Simulation summary

Calculations on Nb2AgLiO6 (R3) (+1.2% biaxial strain in the (0001) plane) with DFT (PBE) yield a volume of 12.9 Å³/atom.
With MACE-MPA-0 (machine-learned potential), we obtain for barium monoferrite (Fe2BaS4) (+1.6% biaxial strain in the (001) plane) a volume of 21.2 Å³/atom.
With DFT (PBEsol), we obtain for Ag2LiNa2F5 (Imm2) (at 9 GPa) a volume of 11.3 Å³/atom.
Calculations on WSnS3Se (P3m1) with PBE+D3(BJ) yield a volume of 20.3 Å³/atom.
With PET-OMAD-S (machine-learned potential), we obtain for Zn3CdS2Se2 (P3m1) (at 4 GPa) a volume of 20.9 Å³/atom.
With EAM (force field), we obtain for AlCu2Ni (F-43m) (at 6 GPa) a volume of 12.3 Å³/atom.
With SevenNet-0 (machine-learned potential), we obtain for CrSi2 (P6422) a volume of 11.9 Å³/atom. As measured, CrSi2 (P6422) has a volume of 12.02 Å³/atom (diffraction).
Calculations on VTa3O8 (P2/m) (-1% biaxial strain in the (001) plane) with DFT (PBE) yield a volume of 11.6 Å³/atom.
With MACE-MPA-0 (machine-learned potential), we obtain for TiZrHf2O8 (I-42m) (+2% biaxial strain in the (001) plane) a volume of 11.5 Å³/atom.
Calculations on WSSe (P3m1) (+1.6% biaxial strain in the (0001) plane) with PBE+D3(BJ) yield a volume of 19.0 Å³/atom.
Calculations on AlPtCoTi (P4mm) with DFT (PBEsol) yield a volume of 13.5 Å³/atom.
Calculations on Pb8SnSi (Cm) with r2SCAN meta-GGA yield a volume of 38.7 Å³/atom.